DFT results

[HSE] orthorhombic Ba4P2O in Cmce: electronic contribution to the dielectric constant = 6.70, n = 2.59, Δn = 0.161, reflectance R (hν < Eg) = 0.196, electronic polarizability αe = 34.4 Å³ per formula unit
[r²SCAN+U] monoclinic Ba2CoInO5 in P2_1: phonon free energy at 50 K = 49 meV/atom, phonon free energy at 100 K = 46 meV/atom, phonon free energy at 200 K = 32 meV/atom, phonon free energy at 298 K = 9 meV/atom, phonon free energy at 600 K = -101 meV/atom, phonon free energy at 1000 K = -303 meV/atom
[r²SCAN] tetragonal YbBi2O4Br in P4/mmm, absolute temperature 300 K: phononic part of the thermal conductivity for heat flow along the crystallographic a axis = 9.9 W m-1 K-1, κL,b = 9.9 W m-1 K-1, lattice thermal conductivity along the c axis = 1.6 W m-1 K-1
[r²SCAN with spin–orbit coupling] orthorhombic Sr2BiAlS5 in Cmc2_1, holes in the valence band: Seebeck coefficient α for a doping density of 1e+18/cm³ at 300 K = 606 uV/K, Seebeck coefficient α for a doping density of 1e+19/cm³ at 300 K = 409 uV/K, Seebeck coefficient α for a doping density of 1e+20/cm³ at 300 K = 220 uV/K, Seebeck coefficient α for a doping density of 1e+21/cm³ at 300 K = 72 uV/K
[r²SCAN+rVV10] ZrSe2 in P63mc (remark: without LO-TO splitting): highest Γ-point phonon frequency = 263 1/cm
[r²SCAN with spin–orbit coupling] BaYAuSe3 in Cmcm: S (undoped, 900 K) = -39 uV/K
[r²SCAN with spin–orbit coupling] hexagonal ZrS2 in P6_3mc, holes in the valence band (remark: The undoped crystal's own electrons and holes change the coefficient by 10 μV/K or more up to 10¹⁸ per cm³ at 900 K, and the second set's often at heavier doping and lower temperature too. Those values hang on the gap, and on giving electrons and holes the same relaxation time. r2SCAN usually makes a gap too narrow. HSE06 gives these bands a gap of 1.77 eV): Seebeck coefficient α for a doping density of 1e+18/cm³ at 600 K = 662 uV/K, Seebeck coefficient α for a doping density of 1e+19/cm³ at 600 K = 464 uV/K, Seebeck coefficient α for a doping density of 1e+20/cm³ at 600 K = 268 uV/K, Seebeck coefficient α for a doping density of 1e+21/cm³ at 600 K = 102 uV/K
[r²SCAN] orthorhombic MoN in Pnma: frequency-pressure slope of the highest phonon mode = 3.1 cm-1/GPa, −d ln ω_max/d ln V = 1.64, lowest mode Grüneisen parameter γi, excluding modes below 50 cm-1 = -0.07, volumetric elastic modulus = 345 GPa [measured: MoN (hexagonal delta, P63mc): bulk modulus = 335 GPa (powder, synchrotron XRD in diamond-anvil cell)]